Computed values

Measurements on HgTe (F-43m) find a volume of 33.50 Å³/atom (diffraction). rock-salt HgTe (space group Fm-3m) (started as rocksalt) was studied in PET-OMat-S (machine-learned potential), where its mean atomic volume equals 29.1 Å^3/atom.
Within PBE, Ir2Pt2GeSi3 (space group Pm) (-1% biaxial strain in the (001) plane) is found to have a mean atomic volume of 15.1 Å^3/atom.